Calculated properties

We ran PBEsol on Al3BSb4 (space group P-43m) and found that its enthalpy of formation is 0.12 eV/atom.
We ran r²SCAN+rVV10 on a two-dimensional structure of ordered MoSe0.5Te1.5 (space group Pmn2_1) (1-layer-thick film) (remark: doubtful: it includes the strain energy of another functional's geometry) and found that its enthalpy of formation is -0.32 eV/atom.
When Ga5AlP5As (space group Pm) is calculated with PBE (remark: doubtful: it includes the strain energy of another functional's geometry), the enthalpy of formation is -0.40 eV/atom.
We ran PW91 on Rb4B4Se9S3 (space group P1) (remark: doubtful: it includes the strain energy of another functional's geometry) and found that its enthalpy of formation is -0.61 eV/atom.
When ferroelectric orthorhombic ZrO2 is calculated with PBE (remark: doubtful: it includes the strain energy of another functional's geometry), the enthalpy of formation is -3.43 eV/atom. Experiment gives ZrO2 (α, monoclinic, P21/c) a formation enthalpy of -263.04 kcal/mol (single crystal, 298.15 K).
When Li3Ga2AlO6 (space group C2/m) is calculated with SevenNet-0 (machine-learned potential), the enthalpy of formation is -2.25 eV/atom.
We ran r2SCAN on ScInAl4N6 (space group Cm) (remark: doubtful: it includes the strain energy of another functional's geometry) and found that its enthalpy of formation is -1.45 eV/atom.
We ran LDA on CaCuP (space group P6_3/mmc) (remark: doubtful: it includes the strain energy of another functional's geometry) and found that its enthalpy of formation is -0.93 eV/atom.
We ran PET-MAD-S 1.6 (machine-learned potential) on chalcopyrite AgGaS2 (space group I-42d) and found that its enthalpy of formation is -0.66 eV/atom. In the lab, AgGaS2 (I-42d) shows a formation enthalpy of -302.8 kJ/mol (298 K, EMF).
We ran MACE-MPA-0 (machine-learned potential) on Pb6S5Se (space group P-3m1) and found that its enthalpy of formation is -0.55 eV/atom.
We ran MACE-MPA-0 (machine-learned potential) on ScAl2GaO6 (space group Cm) and found that its enthalpy of formation is -2.90 eV/atom.
We ran PET-MAD-S 1.6 (machine-learned potential) on ordered Zr0.5Ti0.5 (space group P-3m1) and found that its enthalpy of formation is 0.06 eV/atom.
We ran vdW-DF-C09 on Zr2NiZnAl2 (space group C2/m) (remark: doubtful: it includes the strain energy of another functional's geometry) and found that its enthalpy of formation is -0.42 eV/atom.
We ran PET-OMAD-S (machine-learned potential) on a two-dimensional structure of Bi4Sb2Te9 and found that its enthalpy of formation is -0.17 eV/atom.
We ran LDA on KZn4AsO3 (space group P-6m2) (remark: doubtful: it includes the strain energy of another functional's geometry) and found that its enthalpy of formation is -1.07 eV/atom.
We ran SCAN on In3AlGa2P5As (space group P1) (remark: doubtful: it includes the strain energy of another functional's geometry) and found that its enthalpy of formation is -0.40 eV/atom.
We ran PBEsol on Al5Ga7C3 (space group P1) (remark: doubtful: it includes the strain energy of another functional's geometry) and found that its enthalpy of formation is 0.34 eV/atom.
When 1T-PtSSe is calculated with SevenNet-0 (machine-learned potential) (remark: doubtful: it includes the strain energy of another functional's geometry), the enthalpy of formation is -0.31 eV/atom.
We ran rev-vdW-DF2 on SnGeSSe3 (space group Pm) and found that its enthalpy of formation is -0.25 eV/atom.
When ordered Bi2S0.5Se2.5 (space group C2/m) is calculated with PBE+D3(BJ), the enthalpy of formation is -0.41 eV/atom.
When In2Ga2As3N (space group Fmm2) is calculated with PBEsol, the enthalpy of formation is -0.16 eV/atom.
When CdHg3Sb4S8Cl4 (space group Pm) is calculated with PBE, the enthalpy of formation is -0.40 eV/atom.
We ran MS2 on BiSeI (space group Pnma) and found that its enthalpy of formation is -0.47 eV/atom. As measured, BiSeI (Pnma) has a formation enthalpy of -103 kJ/mol, or -0.355 eV per atom (at 298 K, by electromotive force measurements).
When Al7P4As3 (space group R3m) is calculated with PBE, the enthalpy of formation is -0.56 eV/atom.